DFT results

Task: estimate the HSE06@PBE result for LiF.
Answer: theoretical band gap 11.44 eV
In the lab, it shows a band gap of 13.6 eV (direct, at zone centre).

Q: What does MACE-MPA-0 (machine-learned potential) give for ZnCSe3 (space group R-3c, #167) (remark: without LO-TO splitting)?
A: The top optical phonon is 656 cm⁻¹.

Q: What does PBEsol give for Hf4CN2 (space group I4/mmm, #139)?
A: The elastic constant C33 is 394.6 GPa, the elastic constant C44 is 130.8 GPa, the Poisson's ratio (Hill average) is 0.269, the longitudinal speed of sound in a polycrystal is 5.412 km/s, the transverse speed of sound in a polycrystal is 3.043 km/s and the elastic Debye temperature is 425.3 K.

Q: What does PBE give for rhombohedral YOF (space group R-3m)?
A: The volume is 13.5 Å³ per atom.
In the lab, it shows a volume of 13.10 Å³/atom (diffraction).

Task: estimate the PBE result for rock-salt NaI.
Answer: bulk modulus 15 GPa
When NaI (Fm-3m) is measured, the bulk modulus is 14.9 GPa (ultrasonic).

Task: estimate the LDA result for LiBeSb (space group P4/nmm, #129) (remark: doubtful).
Answer: lowest optical phonon at the zone centre (negative if imaginary) 25.16 cm⁻¹, mean electronic relative permittivity 11.52 and long-wavelength refractive index (mean over directions) 3.395

Task: estimate the PBEsol result for InP (at a pressure of 3 GPa).
Answer: Poisson's ratio (Hill average) 0.325, longitudinal speed of sound in a polycrystal 4.974 km/s, transverse speed of sound in a polycrystal 2.534 km/s and elastic Debye temperature 291.7 K
When InP (F-43m) at ambient pressure is measured, the Poisson's ratio is 0.292 (isotropic average of measured elastic constants), the longitudinal speed of sound is 5.13 km/s and the Debye temperature is 422 K (300 K, calorimetric). When InP (zincblende, F-43m) at ambient pressure is measured, the transverse speed of sound is 3.103 km/s (300 K, one of two shear modes).

Task: estimate the PBE result for RuIrGeSi (space group P4mm, #99).
Answer: density of states within about 0.2 eV of the Fermi level 0.465 states/eV per atom and mean Fermi velocity 5.073 10⁵ m/s

Task: estimate the PBEsol on HSE06 bands + SOC result for 1T-SnS2 ((0001) plane strained biaxially by -2%).
Answer: electron mobility at 300 K (mean over directions) 75.49 cm²/(V s), electron mobility at 300 K (in the strained plane, on average) 83.46 cm²/(V s), electron mobility at 300 K (normal to the strained plane) 59.55 cm²/(V s), hole mobility at 300 K (mean over directions) 28.10 cm²/(V s), hole mobility at 300 K (in the strained plane, on average) 36.69 cm²/(V s) and hole mobility at 300 K (normal to the strained plane) 10.92 cm²/(V s)
In experiments on SnS2 (P-3m1), the electron mobility is 18 cm²/(V s) (Hall mobility, n-type).

Q: What does r2SCAN give for HfWN (space group P3m1, #156)?
A: The theoretical band gap is 0.00 eV.

Task: estimate the LDA result for Be3CdTe4 (space group P-43m, #215).
Answer: volume 24.2 Å³ per atom

Q: What does PET-OMAD-S (machine-learned potential) give for Zn4Te3O (space group P-43m, #215)?
A: The bulk modulus is 62 GPa.

Q: What does PBE give for GaBAs2 (space group P-4m2, #115)?
A: The volume is 18.9 Å³ per atom.

Task: estimate the PBEsol result for hcp Sc.
Answer: density of states within about 0.2 eV of the Fermi level 1.916 states/eV per atom, mean Fermi velocity 2.446 10⁵ m/s, Drude plasma energy (mean over directions) 3.962 eV, Drude plasma energy (in the basal plane) 3.221 eV, Drude plasma energy (along c) 5.132 eV and resistivity times mean free path, ρλ (mean over directions) 8.633 10⁻¹⁶ Ω m²

Task: estimate the LAK result for In3N2As (space group P3m1, #156).
Answer: density of states within about 0.2 eV of the Fermi level 0.139 states/eV per atom

Task: estimate the Stillinger-Weber (force field) result for zinc-blende ZnS ((001) plane strained biaxially by +1.5%).
Answer: energy relative to the unstrained cell 2.255 meV/atom and mean in-plane stress, positive in tension 1.217 GPa

Task: estimate the PBEsol result for GaScIn2N4 (space group R-3m, #166) (remark: doubtful).
Answer: hole mass (harmonic mean over directions) 0.443 m_e

Task: estimate the PBEsol on HSE06 bands + SOC result for BeZnS2 (space group P3m1, #156).
Answer: hole mobility at 300 K (in the basal plane) 60.62 cm²/(V s), hole mobility at 300 K (along c) 36.66 cm²/(V s), hole mobility at 300 K (along the stress) 36.66 cm²/(V s) and hole mobility at 300 K (across the stress, on average) 60.62 cm²/(V s)

Task: estimate the PBEsol result for TaMo5Pt2 (space group P-4m2) (remark: without LO-TO splitting).
Answer: top optical phonon 292 cm⁻¹

Q: What does vdW-DF-C09 give for A15 V3Ir?
A: The density of states within about 0.2 eV of the Fermi level is 0.709 states/eV per atom.

Q: What does PBEsol give for rock-salt SrTe ((001) plane strained biaxially by -0.8%)?
A: The hole mass (harmonic mean over directions) is 0.320 m_e, the energy relative to the unstrained cell is 1.482 meV/atom and the mean in-plane stress, positive in tension is -0.794 GPa.

Q: What does PBEsol give for CaF2-type PtGa2 ((110) plane strained biaxially by +2%)?
A: The resistivity at 300 K is 11.9 μΩ cm.
Experiment gives unstrained PtGa2 (Fm-3m) a resistivity of 19.05 μΩ cm (single crystal, 293 K, four-probe).

Task: estimate the PBE result for tetragonal rutile SnO2 ((001) plane strained biaxially by +3%).
Answer: theoretical smallest direct gap 0.776 eV
When SnO2 (P42/mnm) is measured, the band gap is 3.5 eV (n-type electrode).

Q: What does PBE give for gamma-AgI?
A: The volume is 36.6 Å³ per atom.
Experiment gives it a volume of 34.31 Å³/atom (diffraction).